Computed values

| crystal | space group | system | method | remark | result | observed |
|---|---|---|---|---|---|---|
| Hf2ZrTiO8 | Pmm2 | at 1.5 GPa | SCAN | - | hole effective mass (harmonic mean over directions) 1.612 mₑ | - |
| C15 ZrMo2 | Fd-3m | -1.6% uniaxial strain along [110] | EAM (force field) | - | V/N 18.0 Å3/atom | unstrained ZrMo2 (Fd-3m): volume = 18.20 Å³/atom (diffraction) |
| vanadium manganese phosphide (VMnP) | No. 129 | - | PBEsol | - | theoretical energy band gap 0.00 eV | - |
| platinum nickel silicide (PtNiSi2) | No. 26 | P = 10 GPa | PBEsol | without LO-TO splitting | highest optical phonon frequency at Γ 435 1/cm | - |
| Sc2F3Cl3 | P-6m2 | - | PET-MAD-S 1.6 (machine-learned potential) | without LO-TO splitting | highest optical phonon frequency at Γ 418 1/cm | - |
| TaSTe | No. 187 | - | PBE+D3(BJ) | - | mass density 8.788 g/cm^3; average nearest-neighbour interatomic distance 2.639 angstrom; lattice parameter along the a axis 3.375 angstrom; c-axis lattice parameter 13.05 angstrom; ⟨d⟩ from the Ta site to its 6 NNs 2.639 angstrom | - |
| lanthanum scandium aluminum oxide (La2ScAlO6) | No. 123 | P = 1.5 GPa | r²SCAN | - | theoretical energy band gap 3.41 eV | - |
| rock-salt magnesium sulfide | No. 225 | +2% biaxial strain in (001), no Poisson relaxation | PBEsol | without LO-TO splitting | highest optical phonon frequency at Γ 248 1/cm | unstrained MgS (Fm-3m): highest zone-centre phonon = 240 cm⁻¹ (infrared spectroscopy) |
| 2H-SiGe | - | - | mBJ | - | theoretical minimum direct band gap 1.156 eV | - |
| niobium vanadium oxide (NbVO5) | No. 8 | -1.6% biaxial strain parallel to (001) | HSEsol | - | theoretical minimum direct band gap 3.524 eV | - |
| hafnium oxide (HfO2) | No. 29 | - | PBE | - | theoretical minimum direct band gap 4.579 eV | HfO2 (monoclinic, P21/c): smallest direct gap = 5.61 eV (powder, 300 K, diffuse reflectance) |
| Pb5Ge2Si5 | No. 156 | same cell size and shape as Sn5Ge2Si5 | LDA | - | electronic DOS in a window of about ±0.4 eV centered on the Fermi energy 0.377 states/eV per atom | - |
| molybdenum ditelluride (MoTe2) | - | sheet, uniaxial strain εxx = +4.8%, x ∥ shortest lattice vector | MACE-MPA-0 (machine-learned potential) | - | strain energy Es 20.19 meV/atom; uniaxial stress (tension positive) 3.524 N/m | - |
| NbReS2Se2 | Cm | - | rev-vdW-DF2 | - | V/N 19.7 Å3/atom | - |
| Ni4GeSi3 | No. 146 | - | LDA | - | formation enthalpy -0.34 eV/atom | - |
| Sr2RuSnO6 | I4/m | - | RPBE | - | net magnetization 0.20 μB per atom | - |
| In4Sb3P | No. 215 | - | PET-OMAD-S (machine-learned potential) | - | VRH shear modulus G 19.69 GPa; E_VRH 51.86 GPa; stiffness matrix element C11 64.35 GPa; stiffness matrix element C12 38.63 GPa; stiffness matrix element C44 26.21 GPa; Voigt-Reuss-Hill Poisson ratio ν_VRH 0.317 | - |
| InSc4N5 | I4/m | - | HSE06 | - | theoretical minimum direct band gap 2.560 eV | - |
| molybdenum tungsten oxide (MoWO6) | No. 99 | -1.6% biaxial strain parallel to (001) | SevenNet-0 (machine-learned potential) | - | frequency of the lowest Γ-point optical mode (negative values denote imaginary frequencies) -110.6 1/cm | - |
| hafnium tantalum carbide (HfTaC2) | No. 166 | - | optB88-vdW | - | electronic DOS in a window of about ±0.2 eV centered on the Fermi energy 0.278 states/eV per atom; average Fermi velocity 7.498 10⁵ m/s | - |
| zinc-blende tin carbide | - | - | B3PW91 | doubtful: the pseudopotential, basis or grid may have caused an error | theoretical energy band gap 2.58 eV | - |
| intermetallic ZrMoCu6 | No. 25 | - | PW91 | - | electronic DOS in a window of about ±0.2 eV centered on the Fermi energy 0.428 states/eV per atom | - |
| NiAs-type iron selenide | - | - | PET-OMat-S (machine-learned potential) | - | V/N 16.7 Å3/atom | volume = 17.02 Å³/atom (diffraction) |
| V2TaNbO8 | Imm2 | - | PET-OMat-S (machine-learned potential) | without LO-TO splitting | highest optical phonon frequency at Γ 802 1/cm | - |